Simulation summary

hexagonal Mo3SnSe8 (P-6m2) (at the lattice parameters of Mo3SnS8) was studied in r2SCAN+rVV10, where its mean nearest-neighbor separation equals 2.549 angstrom and its avg. NN distance at the Se site (3 neighbors) equals 2.549 angstrom.
Within r²SCAN, rhombohedral Al2PSb (R3m) (pressurized to 2 GPa) is found to have an electron effective mass m* of 0.34 mₑ.
cubic Ba2AgSb (Fm-3m) was studied in PBE (remark: without LO-TO splitting), where its ω_max(Γ) equals 87 cm^-1.
orthorhombic B2AlSb3 (C2221) was studied in TPSS, where its calculated energy band gap equals 0.34 eV.
HgSnAsBi (R3m) was studied in optB88-vdW, where its N(E) within ~0.2 eV of EF equals 0.380 states/eV per atom.
Within r²SCAN, trigonal Ti2NbCN2 (P-3m1) (-1.5% equibiaxial strain in (0001)) (remark: doubtful: the k-mesh, or the interpolation on it, may be too coarse) is found to have a N(E) within ~0.2 eV of EF of 0.346 states/eV per atom.
Within PBEsol, cubic hafnium carbide (Fm-3m) (at the lattice parameters of TaC) is found to have a mean nearest-neighbor separation of 2.220 angstrom and an avg. NN distance at the Hf site (6 neighbors) of 2.220 angstrom.
Within PET-OMat-S (machine-learned potential), monoclinic Cu2Al2SSe3 (C2) (remark: without LO-TO splitting) is found to have an ω_max(Γ) of 394 cm^-1.
Within r²SCAN, a sheet of tungsten disulfide is found to have an electron affinity (EA) of 4.03 eV.
A sheet of MnBiSbTe4 (ε_biax = +3.6% in plane) was studied in PBE, where its mean nearest-neighbor separation equals 3.010 angstrom, its thickness between the outermost atoms equals 10.37 angstrom, its minimum distance from Bi to its nearest neighbors equals 3.071 angstrom and its longest center-to-vertex distance in the Bi coordination polyhedron equals 3.338 angstrom.
cubic Fe3ZnC (Pm-3m) was studied in r²SCAN, where its N(E) within ~0.2 eV of EF equals 0.752 states/eV per atom, its spin polarisation near the Fermi level equals -58.56 % and its max. atomic spin moment ms equals 2.331 μ_B.
cubic titanium carbide was studied in r²SCAN, where its volume equals 10.1 Å^3/atom. Experimentally, it has a volume of 10.13 Å³/atom (diffraction).
Within r²SCAN, tetragonal SnHfO4 (P-421m) is found to have a second-order elastic constant C13 of 159.6 GPa, a second-order elastic constant C33 of 440.2 GPa, a second-order elastic constant C44 of 106.5 GPa, a transverse wave speed cT in a polycrystalline solid of 3.570 km/s and a Debye temperature from elastic wave velocities of 514.0 K.
Zr2Ta2WRe (C2/m) was studied in PBE, where its enthalpy of formation equals -0.22 eV/atom.
A sheet of CoCrCl6 (uniaxial strain of +4% parallel to the shortest primitive vector) was studied in LDA, where its electron affinity (EA) equals 5.52 eV.
Within PET-OMat-S (machine-learned potential), tetragonal Cu3AsSe4 (I-42m) (-1.5% [001] uniaxial strain) is found to have a volume of 22.0 Å^3/atom.